- trigonal Cd2BeSe3 (P3m1, trigonal): GGA-PBE average electron effective mass 0.11 m_0
- fluorite-type AuGa2: SevenNet-0 (machine-learned potential) Hill-averaged shear modulus GH 9.41 GPa, E_VRH 26.88 GPa, second-order elastic constant C11 69.60 GPa, second-order elastic constant C12 59.92 GPa, second-order elastic constant C44 14.65 GPa, Voigt-Reuss-Hill Poisson ratio ν_VRH 0.429
- cubic In4SbP3 (P-43m, cubic), (001)-plane biaxial strain: +2.4%: GFN1-xTB (tight binding) (remark: without LO-TO splitting) ω_max(Γ) 316 1/cm
- orthorhombic TaCr2CN2 (Amm2, orthorhombic): GGA-PBEsol (remark: doubtful: it includes the strain energy of another functional's geometry) heat of formation -0.83 eV atom⁻¹
- trigonal CdZn2S2Te (P3m1, trigonal): Stillinger-Weber (force field) average volume per atom 24.1 A^3/atom
- orthorhombic SmGdSe3 (Pnma, orthorhombic): PBE+U unit cell dimension a 7.760 Å, cell length b 4.130 Å, unit cell dimension c 16.16 Å
- ε-indium monoselenide (P-6m2, hexagonal): PET-OMat-S+D3(BJ) (machine-learned potential) (remark: without LO-TO splitting) ω_max(Γ) 221 1/cm; vs experiment: highest zone-centre phonon = 226 cm⁻¹ (Raman scattering)
- trigonal Zn2SeTe (P3m1, trigonal): PET-OMat-S (machine-learned potential) heat of formation -0.56 eV atom⁻¹
- NaAgCl2 (P4/mmm): GGA-PBE density ρ 3.739 g/cm³, average nearest-neighbor distance 2.812 Å, unit cell dimension a 3.991 Å, unit cell dimension c 5.624 Å, ⟨d⟩ from the Na site to its 6 NNs 2.819 Å
- trigonal Cr5FeSe3Te3 (P3m1, trigonal): r²SCAN DOS near EF (about ±0.4 eV) 0.596 states/eV per atom, spin polarization around the Fermi energy 9.75 %, maximum local spin moment 3.813 Bohr magnetons
- rhombohedral ScAlN2 (R-3m, rhombohedral), +3% [11-20] uniaxial strain, lateral dimensions fixed: r²SCAN average nearest-neighbor distance 2.110 Å, min. N–1NN distance 2.077 Å, longest N bond length in the first coordination shell 2.224 Å
- orthorhombic YScAl2N4 (Pmm2, orthorhombic), -2.25% (100) biaxial strain, out-of-plane dimension fixed: PET-OMAD-S (machine-learned potential) energy relative to the unstrained structure 18.47 meV/atom, avg. in-plane stress (+ = tension) -12.87 GPa
- Al2SeS (R3m), on the lattice of Ga2SeS: PBE+D3(BJ) (remark: without LO-TO splitting) ω_max(Γ) 471 1/cm
- orthorhombic NbWSe4 (Cmmm, orthorhombic): GGA-PBEsol lowest zone-center optical phonon frequency (negative if imaginary) -34.45 1/cm
- monoclinic BaSrPd4Bi4 (C2/m, monoclinic): GGA-PBE ⟨d⟩ from the Bi site to its 5 NNs 2.907 Å
- tetragonal VCu2Ge (P4/mmm, tetragonal): SevenNet-l3i5 (machine-learned potential) (remark: without LO-TO splitting) ω_max(Γ) 291 1/cm